Computed values

| crystal | symmetry | case | experiment | theory | calculated electronic band gap [eV] |
|---|---|---|---|---|---|
| orthorhombic SnS | Pnma | - | band gap = 1.15 eV (orthorhombic layered, 80 K, optical absorption) | HSEsol | 1.44 |
| Nb3MoRu5Co3 | Pmm2 | - | - | revTPSS | 0.00 |
| La2Sb | I4/mmm | +1.6% biaxial strain in the (001) plane | unstrained La2Sb (I4/mmm): band gap = 0 eV (a metal, no gap) | GGA-PBEsol | 0.00 |
| CsTlF3 | Fm-3m | - | - | GGA-PBEsol | 2.16 |
| tetragonal SrSnO3 | - | - | SrSnO3 (orthorhombic, Pnma): optical gap = 3.88 eV (powder, UV-Vis reflectance) | GGA-PBE | 1.93 |
| rutile TiO2 | - | +0.75% shear deformation between [100] and [001] | unstrained TiO2 (rutile, P42/mnm): band gap = 3.0 eV (bulk) | B3LYP | 3.66 |
| cubic perovskite CaZrO3 | - | fixed SrZrO3 cell | - | PBE0@PBE | 5.89 |
| YScO3 | R32 | - | YScO3 (amorphous): band gap = 6.0 eV (film) | GW (G0W0@PBE) | 6.41 |
| TbRhSi3 | I4mm | (001) plane strained biaxially by +1.5%, remaining dimensions unchanged | - | GGA-PBE | 0.00 |
| Ca3Zr3Sn2C2 | P-4m2 | +0.5% biaxial strain in the (100) plane | - | SCAN | 0.00 |
| CuGaSiO4 | Cc | (001) plane strained biaxially by +3%, remaining dimensions unchanged | - | HSE06+D4 | 1.72 |
| BaSrZr2O6 | P4/mmm | at 6 GPa | - | PBE0@PBE | 5.84 |